Calculated properties

ZnBeSe2 [P-4m2] | HSE | theoretical direct gap E_g^dir: 3.57 eV | theoretical fundamental gap including spin–orbit effects: 3.40 eV
bismuth dioxide [C2/c] | HSE | theoretical band gap E_g: 2.35 eV [expt.: optical gap 2.0 eV (monoclinic, powder, UV-Vis diffuse reflectance)]
Nd2NiMnO6 double perovskite | r2SCAN+U (remark: 4f moments left out) | largest atomic magnetic moment: 2.73 μB | μ_0M_s: 0.51 T | ferromagnetic stabilization energy relative to the lowest competing magnetic order: 26 meV per magnetic atom
Ag2ZnGeSeS3 [Cm] | r2SCAN+rVV10, without spin-orbit coupling, over all directions | CBM effective mass: 0.17 m0
HfRh3B [Pm-3m], (100) facet | GGA-PBEsol | WF: 3.84 eV
zinc-blende aluminum phosphide [F-43m] | HSEsol | theoretical direct gap E_g^dir: 4.19 eV | volumetric mass density: 2.37 g/cm^3 | energy relative to competing phases: -523 meV atom⁻¹ [expt.: smallest direct gap 3.6 eV (cubic, 4.2 K, at Γ point), density 2.4 g/cm³ (cubic, 300 K)]
WMoO6 [Amm2] | an optimally tuned hybrid (PBE-based) | optimally tuned short-range exact-exchange fraction: 20.4 % | second central moment of the Wannier function used in the tuning procedure: 1.14 Å²
ordered CuAlTe0.5S1.5 [C2] | an optimally tuned hybrid with spin-orbit coupling | theoretical band gap E_g: 2.65 eV
BaAgO2 [P4/mmm] | r²SCAN | net spin moment: 0.00 μ_B/atom
Mg7Hg4Zn4GeS16 [I-4], (114) facet | r²SCAN | surface energy per unit area: 0.44 J m⁻²
KGeON [Pca21] | HSE | theoretical direct gap E_g^dir: 4.55 eV | theoretical fundamental gap including spin–orbit effects: 4.54 eV
MgSb4Se7 [C2/m] | r²SCAN | electronic contribution to the dielectric constant from r2SCAN: 16.39
Hf4AlP [I422], (103) facet | r2SCAN+rVV10 | WF: 3.87 eV
Nb5W2 [I4/mmm] | r²SCAN | rigidity modulus: 46 GPa | Young's modulus: 129 GPa
selenium dioxide [P4_2/mbc] | r2SCAN+rVV10 | volume: 14.5 Å3/atom [expt.: volume 14.65 Å³/atom (173 K, diffraction)]
Ag4CdGe2S7 [Cc] | DD-RSH-CAM with spin-orbit coupling | theoretical E_g^dir − E_g (DD-RSH-CAM): 0.08 eV